DFT results

At the r2SCAN level, orthorhombic AlGaSrZn<sub>2</sub> (Imm2) shows an energy of formation of -0.38 eV per atom.
According to BEEF-vdW, orthorhombic Br<sub>3</sub>Cs<sub>2</sub>IRb<sub>2</sub> (Cmmm) has an energy of formation of -1.92 eV per atom.
According to LDA, PbFCl-type LaSeF (P4/nmm) has an energy of formation of -3.14 eV per atom.
According to PBEsol, cubic AlAuZr (F-43m) has an energy of formation of -0.60 eV per atom.
According to PBEsol, hexagonal CNb (P-6m2) has an energy of formation of -0.21 eV per atom. Measurements on CNb (Fm-3m) find a formation enthalpy of -140.7 kJ/mol (298 K).
According to r2SCAN, hexagonal C<sub>2</sub>Hf<sub>4</sub>SZn (P-6m2) has an energy of formation of -1.08 eV per atom.
According to WC, monoclinic Ge<sub>2</sub>HfSi<sub>2</sub>Ti (C2) (remark: doubtful: it includes the strain energy of another functional's geometry) has an energy of formation of -0.52 eV per atom.
According to MS0, rhombohedral LuNaTe<sub>2</sub> (R-3m) has an energy of formation of -1.33 eV per atom.
According to rSCAN, rhombohedral F<sub>6</sub>InTa (R-3m) (remark: doubtful: it includes the strain energy of another functional's geometry) has an energy of formation of -3.12 eV per atom.
According to LDA, trigonal CGe<sub>4</sub>Sn (P3m1) has an energy of formation of 0.55 eV per atom.
At the PBEsol level, CaB2O4 (Cccm) shows an energy of formation of -2.71 eV per atom. Experimentally, CaB2O4 (orthorhombic, Pbcn) has a formation enthalpy of -2031 kJ/mol.
At the PET-OMat-S (machine-learned potential) level, hexagonal GeN<sub>2</sub>PV<sub>4</sub> (P-6m2) shows an energy of formation of -0.85 eV per atom.
At the HSE06 level, rhombohedral CdHfIn<sub>2</sub>O<sub>6</sub> (R3) (remark: doubtful: it includes the strain energy of another functional's geometry) shows an energy of formation of -2.07 eV per atom.
According to optB88-vdW, FeSi (Pm-3m) has an energy of formation of -0.33 eV per atom. Experimentally, FeSi (P213) has a formation enthalpy of -80.39 kJ/mol (298 K, calorimetry by Körber and Oelsen).
At the r2SCAN level, tetragonal BiSb<sub>3</sub>Sc<sub>4</sub>Se<sub>4</sub> (I4mm) shows an energy of formation of -1.23 eV per atom.
According to PBEsol, cubic In<sub>6</sub>Zr (Fm-3m) has an energy of formation of -0.12 eV per atom.
At the BLYP level, orthorhombic GaH<sub>2</sub>Na (Cmcm) (remark: doubtful: it includes the strain energy of another functional's geometry) shows an energy of formation of -0.23 eV per atom.
According to HSE06, YScPdZn (Amm2) (remark: doubtful: it includes the strain energy of another functional's geometry) has an energy of formation of -0.65 eV per atom.
At the optB88-vdW level, TaFeIr2 (I-4m2) (remark: not the ground state; doubtful: it includes the strain energy of another functional's geometry) shows an energy of formation of -0.39 eV per atom.
According to r2SCAN, Au2In2TeSe3 (P1) has an energy of formation of -0.38 eV per atom.
At the optB88-vdW level, tetragonal P<sub>2</sub>Zn (I4<sub>1</sub>22) (remark: doubtful: it includes the strain energy of another functional's geometry) shows an energy of formation of -0.18 eV per atom. In the lab, P2Zn (tetragonal, P41212) shows a formation enthalpy of -101.7 kJ/mol, or -0.3513 eV/atom (298 K).
At the LDA level, TiNbCAs (P63mc) shows an energy of formation of -0.92 eV per atom.
At the SCAN level, tetragonal Al<sub>2</sub>BLaRu<sub>2</sub> (P4/mmm) shows an energy of formation of -0.76 eV per atom.
According to PBEsol, tetragonal FeNi<sub>5</sub> (P4/mmm) has an energy of formation of -0.02 eV per atom.